Calculated properties

crystal & symmetry & method & calculated band gap [eV] & experiment \\
\hline
ScAl4N5 & R3m & HSEsol & 2.62 & Sc0.20Al0.80N (wurtzite, P63mc): band gap 5.4 eV (film, optical absorption) \\
orthorhombic PtAg2 & Cmcm & r2SCAN+rVV10 & 0.00 & - \\
triclinic Zn2Hf5O12 & P-1 & PBE0 & 6.53 & - \\
monoclinic YBe2B13 & C2/m & r²SCAN & 0.00 & - \\